First-principles data

La2Pt3Cd3 (Amm2, No. 38) | r2SCAN | E_f -0.70 eV per atom
C8H6N2O2Se4 (P-1) | r²SCAN+D4 | calculated band gap 0.86 eV
La4Ag2PbGa (R-3m, No. 166), +1.2% [11-20] uniaxial strain | PBEsol | cell volume per atom 27.5 Å³/atom
La4Sc4Ge4CN (Cmmm, No. 65), +1.6% [100] uniaxial strain | PET-OMat-S (machine-learned potential) | strain energy 2.980 meV per atom | uniaxial stress σ (positive in tension) 2.590 GPa
GaTlF6 (R-3) | PBEsol (remark: doubtful) | harmonic average of the effective mass of holes over crystal directions 2.818 m0
Hg3SnSe3Te (Amm2, No. 38) | r2SCAN | E_f -0.18 eV per atom
Ca8BiAsTe4Br2 (C222) | r2SCAN | cell volume per atom 31.2 Å³/atom
Ta2Ir5Co (Amm2, No. 38), biaxially strained by +0.5% in the (001) plane | r²SCAN-L | DOS within ~0.2 eV of EF 0.483 states/eV per atom
Sn3HfS3Se5 (P3m1, No. 156), biaxially strained by +2% in the (0001) plane | LDA | cell volume per atom 23.7 Å³/atom
YbFCl (P4/nmm, No. 129), under 12 GPa | HSE06 | onset of the high-absorption region (α ≥ 10/μm) 9.074 eV | 589 nm reflectivity 8.063 % | refractive index at 589 nm 1.793 | optical extinction coefficient at a wavelength of 589 nm 0.000 | refractive index at 193 nm 1.978 | optical extinction coefficient at a wavelength of 193 nm 0.000
NiMoO4 (Cmcm, No. 63), parallel spins | Hartree-Fock | largest local spin magnetic moment μ_spin 1.869 μB; vs measured: NiMoO4 (C2/m): ordered moment 1.62 μB (for Ni, 1.5 K, neutron powder diffraction)
MgHg2ZnTe4 (R3m), R3m order with 20% unlike pairs | r2SCAN | energy per atom referenced to the R3m-ordered phase with 40% unlike pairs 1.207 meV per atom
Tl2Cu2STe (Amm2) | HSE06 | cell volume per atom 29.5 Å³/atom
InAlO3 (R3c, No. 161), biaxially strained by -1% in the (0001) plane | r2SCAN | length of lattice vector a 5.090 Å | c lattice constant 13.43 Å | calculated density 6.277 g cm⁻³ | average nearest-neighbour interatomic distance 1.919 Å | d_min(In–first shell) 2.091 Å | maximum first-shell In–neighbour separation r_max 2.266 Å
MnSnSe4 (P2/m, No. 10), ↑↑↓↓ | HSE06 | calculated band gap 0.00 eV
Nb2Ti3Mo4 (P-3m1) | SevenNet-l3i5 (machine-learned potential) | c44 41.34 GPa | Poisson's ratio νH in the Hill approximation 0.399 | longitudinal sound speed in the polycrystalline material 5.244 km s⁻¹ | polycrystalline shear wave velocity 2.152 km s⁻¹ | θD from the mean sound velocity 283.7 K